Simulation summary

InSbSe3 (P3m1), atomically thin sheet, 1L / HSE06+D3 / calculated bandgap energy: 1.20 eV; vs experiment: bulk InSbSe3 (Pnma): band gap = 0.92 eV (optical measurement)
ordered In0.5Ga0.5Sb (Pmc21), (1 1 0) surface plane, d_slab = 7.7 Å / DFT (PBEsol) / calculated bandgap energy: 0.59 eV; vs experiment: bulk In0.5Ga0.5Sb (alloy, F-43m): band gap = 0.34 eV
Y2PdGe2 (P4/mbm), (1 0 0) surface plane, d_slab = 6.8 Å / DFT (r2SCAN) / calculated bandgap energy: 0.00 eV
β-RbCrCl3 (C2/m), (1 1 0) surface plane, d_slab = 12.0 Å / hybrid DFT (HSE06) (remark: not the ground state; doubtful: the cells may differ in a second way, such as a distortion that only some of them made, so their differences needn't come from the stated change) / calculated bandgap energy: 3.26 eV
Zr2IrP (P21/m), (0 1 0) surface plane, d_slab = 3.8 Å / hybrid DFT (HSE06) / calculated bandgap energy: 0.00 eV
TaNb9 (P4/mmm), (101) surface, 12.8 Å film / hybrid DFT (HSE06) / calculated bandgap energy: 0.00 eV
Ti3Pd3Ge2Si, film with its surfaces parallel to the (10-10) planes, thickness ≈ 11 Å, indices referred to the ordered cell / DFT (PBEsol) / calculated bandgap energy: 0.00 eV
Mg2LaAu4Zn (R-3m), (11-20) surface, 9.0 Å film / r2SCAN+D3(BJ)-ATM / calculated bandgap energy: 0.00 eV
HfSe (I41md), (1 0 0) surface plane, d_slab = 5.3 Å / r2SCAN+rVV10 / calculated bandgap energy: 0.00 eV
PtSeO3 (P21/m) / mBEEF / calculated bandgap energy: 1.85 eV
RuSnPb7 (P-6) / DFT (r2SCAN) / calculated bandgap energy: 0.00 eV
MgMn2O8 (P-3m1), atomically thin sheet, 1L / r2SCAN+rVV10 / calculated bandgap energy: 2.10 eV
ordered Sn3Te1.5Se0.5S2 (P1) / hybrid DFT (HSE06) / calculated bandgap energy: 0.00 eV
Hf3TiMo8 (P-4m2) / vdW-DF / calculated bandgap energy: 0.00 eV
ScZrPtPd, film with its surfaces parallel to the (110) planes, ≈9-Å-thick layer / rVV10 / calculated bandgap energy: 0.00 eV
AuCoO2 (R-3m), (11-20) surface plane, d_slab = 4.3 Å / hybrid DFT (HSE06) / calculated bandgap energy: 0.40 eV
TaVW4 (P4/mmm), (1 1 0) surface plane, d_slab = 4.4 Å / r2SCAN+SOC / calculated bandgap energy: 0.00 eV
Ta3WRu2 (P4/mmm), (1 0 1) surface plane, d_slab = 6.0 Å / hybrid DFT (HSE06) / calculated bandgap energy: 0.00 eV
Cu2SnBr6 (R-3), atomically thin sheet, 1L / HISS / calculated bandgap energy: 2.28 eV
SrNi4In2 (I4/mcm), (1 0 1) surface plane, d_slab = 8.3 Å / mBEEF / calculated bandgap energy: 0.00 eV
NaZnHgGaO4 (I-4) / hybrid DFT (HSE06) / calculated bandgap energy: 2.05 eV
LuAP (LuAP), (0 0 1) surface plane, d_slab = 10.2 Å / HSEsol / calculated bandgap energy: 4.94 eV
MgMnP (P4/nmm), (1 0 0) surface plane, d_slab = 3.7 Å / DFT-LDA / calculated bandgap energy: 0.00 eV
CrB-type niobium monoboride, (1 0 0) surface plane, d_slab = 6.6 Å / hybrid DFT (HSE06) / calculated bandgap energy: 0.00 eV; vs experiment: bulk NbB (B_f, Cmcm): band gap = 0 eV (a metal, no gap)